First-principles data

| Crystal | Symmetry | measured | Method | Theoretical smallest direct gap [eV] |
|---|---|---|---|---|
| MgTe | P-3m1, #164 | MgTe (F-43m): band gap = 3.5 eV (quoted in the Experimental column of Table 1) | r2SCAN+rVV10 | 0.60 |